First-principles data

Task: estimate the HSE result for InS [P63/mmc].
Answer: calculated band gap 1.70 eV
Measurements on InS (Pnnm) find a band gap of 1.9 eV (single crystal, 300 K, optical measurements).

Task: estimate the GW (G0W0 from r2SCAN) result for InGa3Se5 [P1, triclinic] (start: r²SCAN).
Answer: calculated band gap 3.13 eV

Q: What does evGW0 give for AlS [P63/mmc, hexagonal]?
A: The calculated band gap is 2.93 eV.

Q: What does HSE give for Ca3PbS4 [Cmmm, orthorhombic]?
A: The calculated band gap is 3.06 eV.

Task: estimate the r2SCAN+rVV10 result for Bi2ThO4I2 [I4/mmm, tetragonal].
Answer: calculated band gap 1.72 eV

Q: What does DD-r2SCANH with spin-orbit coupling give for SbAsSeS2 [Pnma]?
A: The calculated band gap is 1.33 eV.

Task: estimate the HSE result for NaTlAs4O12 [C2/m, monoclinic].
Answer: calculated band gap 3.16 eV

Q: What does HSE give for Zn3Ti2O7 [Cmc21]?
A: The calculated band gap is 4.25 eV.

Task: estimate the HSE result for InGaS3 [Pnnm, orthorhombic].
Answer: calculated band gap 2.73 eV
In the lab, InGaS3 (P61) shows a band gap of 2.73 eV (imaging spectroscopic ellipsometry).

Task: estimate the LDA result for TaPd2 [Immm, orthorhombic].
Answer: calculated band gap 0.00 eV

Q: What does DD-r2SCANH give for B-type Dy2O3 (remark: 4f levels left out)?
A: The calculated band gap is 6.61 eV.
Experimentally, Dy2O3 (Ia-3) has a band gap of 4.9 eV.

Task: estimate the HSE result for Ga3Sb2As [Cmc21, orthorhombic].
Answer: calculated band gap 0.94 eV

Task: estimate the r2SCAN+U result for Pb2ThO4 [I4/mmm].
Answer: calculated band gap 2.24 eV

Task: estimate the r2SCAN+rVV10 result for TiSb2 [C2/m, monoclinic].
Answer: calculated band gap 0.00 eV

Task: estimate the HSE result for NaNbSeS [P63mc, hexagonal].
Answer: calculated band gap 1.05 eV

Q: What does HSE give for AgTiNbO5 [P21/m]?
A: The calculated band gap is 3.60 eV.

Q: What does HSE give for Sr3Cr4P4 [I4/mmm]?
A: The calculated band gap is 0.00 eV.

Task: estimate the r²SCAN result for HfZrNi2 [Amm2, orthorhombic].
Answer: calculated band gap 0.00 eV

Task: estimate the HSE result for Be4B6O13 [R3m, rhombohedral].
Answer: calculated band gap 8.59 eV

Task: estimate the HSE result for Lu2Si2O7 [C2/m].
Answer: calculated band gap 6.54 eV
In the lab, it shows an optical gap of 7.15 eV (10 K, exciton peak in synchrotron VUV luminescence excitation).

Q: What does r²SCAN give for Co7Al3 [C2/m]?
A: The calculated band gap is 0.00 eV.

Q: What does DD-r2SCANH with spin-orbit coupling give for Ba2(O2)(OH)2 [C2/m, monoclinic]?
A: The calculated band gap is 6.68 eV.

Q: What does r2SCAN+rVV10 give for Li5Tl4Ag4Zn2In5S20 [I-4, tetragonal]?
A: The calculated band gap is 0.57 eV.

Task: estimate the HSE result for InGaTe2 [P2/m].
Answer: calculated band gap 1.43 eV